EuHfKMoO6 in F-43m, cubic; PET-OMat-S (machine-learned potential); volume 13 Å³ per atom
Al3BGa2N6 in P3m1, trigonal; HSE; computed band gap 4.2 eV
AuLiSb in P4222, tetragonal; GGA-PBEsol; volume 22 Å³ per atom
AsGaInP in P3m1, trigonal, -3% uniaxial strain along [0001]; LDA; volume 23 Å³ per atom
AsGa4P3 in Cm, monoclinic; GFN1-xTB (tight binding); elastic Debye temperature 347.1 K
cubic perovskite MgO3Ti; GW (G0W0 from PBE); computed smallest direct gap 3.100 eV; vs experimental value: MgO3Ti (R-3): band gap = 3.7 eV (298 K)
CuAl2-type CrSb2, spins alternating (100) planes; GGA-PBE; computed band gap 0.0 eV; vs experimental value: CrSb2 (marcasite/loellingite type, Pnnm): band gap = 0.16 eV (300 to 550 K, thermal gap, from slope Eg/2kT, resistivity vs temperature)
BC2Ga2 in I4/mmm, tetragonal; PET-OMAD-S (machine-learned potential); shear modulus (Hill average) 38.17 GPa; Young's modulus (Hill average) 104.2 GPa; elastic constant C11 275.0 GPa; elastic constant C12 -7.83 GPa; elastic constant C13 75.38 GPa; elastic constant C33 360.1 GPa
PbSe, two-dimensional (2D) nanosheet; GGA-PBEsol; hole mass (harmonic mean over directions) 0.113 m_e
B20 MnSi in P213, +1.6% uniaxial strain along [111]; LDA; magnetic moment 0.3 μB per atom; vs experimental value: unstrained MnSi (P213): saturation moment per atom = 0.2 μB (magnetization measurement)
hexagonal close-packed Ru, at 4 GPa; revTPSS; density of states within about 0.2 eV of the Fermi level 0.763 states/eV per atom; mean Fermi velocity 7.022 10⁵ m/s
O4SiZr in I41/amd, tetragonal, -3% uniaxial strain along [110]; PET-MAD-S 1.6 (machine-learned potential); volume 11 Å³ per atom; vs experimental value: unstrained O4SiZr (I41/amd): volume = 10.94 Å³/atom (diffraction)